Computed values

## tetragonal CrPd$_3$ (I4/mmm, no. 139), (001) plane strained biaxially by -2.4%, remaining dimensions unchanged
WC results
average DOS within approximately ±0.2 eV of the Fermi level: 1.175 states/eV per atom
spin polarization near the Fermi level: 57.33 %
largest local magnetic moment (spin contribution): 2.475 Bohr magnetons

## orthorhombic AlPt$_3$Rh$_2$ (Cmmm, no. 65)
hybrid DFT (HSE06) results
formation energy from the elements: -0.47 eV/atom

## AlB2-type B$_2$Cr (P6/mmm, no. 191), (0001) plane strained biaxially by +2%, remaining dimensions unchanged
DFT (PBEsol) results
total magnetic moment per atom: 0.23 Bohr magnetons per atom

## Cs2CuIrCl6 (Fm-3m)
DFT (r2SCAN) results
reciprocal of the direction-averaged inverse hole effective mass: 2.375 m_e

## Hf2SnGeO8 (I-4m2), +2.25% shear strain between [110] and [001]
B3PW91 results
calculated bandgap: 5.22 eV

## cubic F$_2$Pd (Fm$\bar{3}$m, no. 225)
DFT-LDA results
formation energy from the elements: -0.97 eV/atom
measured: F2Pd (phase not stated): formation enthalpy -112 kcal/mol (298 K)

## trigonal HfLaO$_6$Sb (P312, no. 149), biaxial ε$_∥$ = -0.5%, (11$\bar{2}$0) plane
hybrid DFT (HSE06) results
calculated bandgap: 5.24 eV

## rhombohedral Au$_2$CuSb$_4$ (R$\bar{3}$m, no. 166)
HISS results
remark: doubtful: the k-mesh, or the interpolation on it, may be too coarse
average DOS within approximately ±0.2 eV of the Fermi level: 0.312 states/eV per atom

## C8H8Br4 (P21/c)
rVV10 results
calculated bandgap: 2.95 eV

## chalcopyrite GeP$_2$Zn, +3% uniaxial strain parallel to [110]
PET-OMAD-S (machine-learned potential) results
volume: 20.0 Å^3/atom
measured: unstrained GeP2Zn (I-42d): volume 20.05 Å³/atom (diffraction)

## tetragonal Mn$_2$NZn$_2$ (P4/mmm, no. 123), in the Mn$_2$Cu$_2$N lattice
DFT (PBEsol) results
average DOS within approximately ±0.2 eV of the Fermi level: 0.583 states/eV per atom
spin polarization near the Fermi level: -13.69 %
largest local magnetic moment (spin contribution): 3.099 Bohr magnetons
magnetocrystalline anisotropy energy E$_{MCA}$ (positive favors an easy axis): 0.078 meV atom⁻¹
magnetocrystalline anisotropy constant K (K > 0 for an easy axis): 1.123 MJ/m³
orbital part of the moment on the most strongly magnetic element: 0.019 Bohr magnetons

## orthorhombic AsNb (Pnma, no. 62)
DFT (r2SCAN) results
remark: doubtful: two programs disagree under PBEsol
extinction coefficient k at 589 nm: 2.601